First-principles data

Task: estimate the PBEsol result for Zn2CuSr2Sb3 [#194] (at 0.5 gigapascals).
Answer: volume 25.7 Å³/atom

Task: estimate the PET-MAD-S 1.6 (machine-learned potential) result for ordered GeS0.4Se0.6 [#139].
Answer: volume 21.5 Å³/atom

Task: estimate the LDA result for ordered Mg0.25Cd0.5Hg0.25S [#121] (+0.8% strain applied along the [100] axis).
Answer: volume 23.7 Å³/atom

Task: estimate the MACE-MPA-0 (machine-learned potential) result for Zn2AuTi [#123].
Answer: volume 16.0 Å³/atom

Q: What does PBEsol give for CuNi3Co4 [#10]?
A: The volume is 10.5 Å³/atom.

Q: What does MACE-MPA-0+D3(BJ) (machine-learned potential) give for InBiOS2 [#129]?
A: The volume is 19.8 Å³/atom.

Q: What does MACE-MPA-0 (machine-learned potential) give for NiCoRu2Sr4Si4 [#42]?
A: The volume is 24.0 Å³/atom.

Task: estimate the rSCAN result for RuIrO4 [Cmmm] (+1% uniaxial strain along [010]).
Answer: volume 10.6 Å³/atom

Task: estimate the SevenNet-0 (machine-learned potential) result for Al5Ga3N7P [#156].
Answer: volume 11.9 Å³/atom

Q: What does MACE-MPA-0 (machine-learned potential) give for Zr3Se [#63] (+1.5% strain applied along the [010] axis)?
A: The volume is 20.8 Å³/atom.

Task: estimate the r2SCAN+rVV10 result for SnPb5S5Te [#156] ((0001)-plane biaxial strain: -0.5%).
Answer: volume 28.1 Å³/atom

Task: estimate the PBEsol result for GaAl2Mn [#194] (moments aligned in the same direction).
Answer: volume 14.5 Å³/atom

Q: What does PBEsol give for HgRb2Se2 [#12]?
A: The volume is 38.1 Å³/atom.

Task: estimate the PBEsol result for TaNbVO6 [#102] (AFM stacking of FM (001) layers).
Answer: volume 11.2 Å³/atom

Task: estimate the rev-vdW-DF2 result for LiCoCl3 [Cmc21].
Answer: volume 21.1 Å³/atom

Task: estimate the HSE12s result for hexagonal WC [#187] (+1.5% strain applied along the [11-20] axis).
Answer: volume 10.3 Å³/atom
When unstrained WC (P-6m2) is measured, the volume is 10.32 Å³/atom (diffraction).